| compound | space group | case | theory | remark | result | experiment |
|---|---|---|---|---|---|---|
| KOH | P21/c | - | PET-OMATPES (a learned potential that was trained on r2SCAN), at its own relaxed structure and not DFT's | - | volume 13.5 Å³ per atom | volume = 14.04 Å³/atom (diffraction) |
| rhodochrosite (MnCO3) | R-3c | - | DFT-r2SCAN | - | elastic constant C33 124 GPa; elastic constant C44 42.5 GPa; elastic constant C66 62.3 GPa | C33 = 133 GPa (Brillouin scattering), C44 = 44.5 GPa (Brillouin scattering), C66 = 66 GPa (Brillouin scattering) |
| CsAg5Te3 | P42/mnm | - | r2SCAN-L | - | formation energy -0.35 eV per atom | - |
| CdSnP2 chalcopyrite | - | - | DFT-PBE | - | longitudinal speed of sound 4.54 km/s; transverse speed of sound 2.50 km/s; Debye temperature 276 K | Debye temperature = 264 K (chalcopyrite) |
| α-Na3SbS4 | - | - | r2SCAN-L | - | lattice constant a 7.084 Å; lattice constant c 7.291 Å | a = 7.163, c = 7.295 Å (tetragonal, synchrotron powder XRD) |
| inverse spinel MgIn2S4 | Imma | at the r2SCAN geometry | an optimally tuned hybrid with spin-orbit coupling | - | calculated least direct gap 2.43 eV | - |
| AlCl3 | C2/m | - | vdW-DF-cx | - | volume 22.6 Å³ per atom | volume = 22.09 Å³/atom (diffraction) |
| hexagonal ReB2 | - | - | PET-MAD (a learned potential that was trained on r2SCAN), at its own relaxed structure and not DFT's | - | formation energy -0.48 eV per atom | - |
| B19 TiPt | - | - | SCAN | - | volume 15.1 Å³ per atom | TiPt (Pm-3m): volume = 16.26 Å³/atom (diffraction) |
| B2 IrAl | Pm-3m | - | revTPSS | - | lattice constant a 2.988 Å | a = 2.987 Å |
| BaIrO3 | Pm-3m | - | AM05 | - | spin moment of Ir 0.00 μB | - |
| Ca2Ta2O7 | C2 | - | PBE+D3 | of the electrons alone, at long wavelengths | refractive index 2.16; birefringence 0.0124 | - |